DFT results

- rubidium magnesium trichloride (RbMgCl3) (space group P6_3/mmc), neutral V_Rb defect (site 2 of 2), 40 atoms per supercell: DD-r2SCANH calculated widest gap in the density of states around EF 6.902 eV, M_tot per cell 1 μ_B, highest spin moment of any atom 0.274 μ_B
- YAlO3 (space group Pnma), Ba substituting for Y, 1 in 8: HSE06 hybrid DFT calculated widest gap in the density of states around EF 6.193 eV, calculated ε(lowest unoccupied) − ε(highest occupied) 0.264 eV, M_tot per cell 1 μ_B, highest spin moment of any atom 0.245 μ_B
- Cs2SiH6 (space group P-3m1): r2SCAN+SOC calculated widest gap in the density of states around EF 2.770 eV, calculated ε(lowest unoccupied) − ε(highest occupied) 2.770 eV
- Cu2Ga2STe3 (space group C2), Pb_Cu defect, substitution level 1/8: HSE06 hybrid DFT calculated widest gap in the density of states around EF 1.006 eV, calculated ε(lowest unoccupied) − ε(highest occupied) 0.000 eV
- Fe3Al2Si3 (space group P-1): optB86b-vdW calculated widest gap in the density of states around EF 0.233 eV, calculated ε(lowest unoccupied) − ε(highest occupied) 0.233 eV; vs observed: band gap = 0.18 eV (polycrystal, Arrhenius plot of resistivity)
- K2CaMgAs2 (space group P-4m2), Se_As defect, substitution level 1/8: MS0 calculated widest gap in the density of states around EF 1.532 eV, calculated ε(lowest unoccupied) − ε(highest occupied) 0.000 eV
- Ca2BiSbO6 (space group R-3): DFT (PBEsol) calculated widest gap in the density of states around EF 2.563 eV, calculated ε(lowest unoccupied) − ε(highest occupied) 2.563 eV
- fergusonite lutetium orthotantalate (space group C2/c): HISS calculated widest gap in the density of states around EF 6.555 eV, calculated ε(lowest unoccupied) − ε(highest occupied) 6.555 eV
- calcium difluoride (CaF2) (space group P-62m): AM05 calculated widest gap in the density of states around EF 6.980 eV, calculated ε(lowest unoccupied) − ε(highest occupied) 6.980 eV; vs observed: CaF2 (Fm-3m): optical gap = 11.2 eV (VUV reflectance)
- barium nickel trioxide (BaNiO3) (space group P6_3mc), Re_Ni defect, substitution level 1/6: HSE06 hybrid DFT (remark: doubtful: the run may have ended in a false, metastable or unconverged electronic or spin state) calculated widest gap in the density of states around EF 1.418 eV, calculated ε(lowest unoccupied) − ε(highest occupied) 0.000 eV
- Na2Li2SrP2 (space group R-3m): HSE06 hybrid DFT calculated widest gap in the density of states around EF 1.796 eV, calculated ε(lowest unoccupied) − ε(highest occupied) 1.796 eV
- brownmillerite Sr2In2O5 (space group Ima2), S substituting for O (site 1 of 3), 1 in 20: vdW-DF calculated widest gap in the density of states around EF 1.276 eV, calculated ε(lowest unoccupied) − ε(highest occupied) 1.276 eV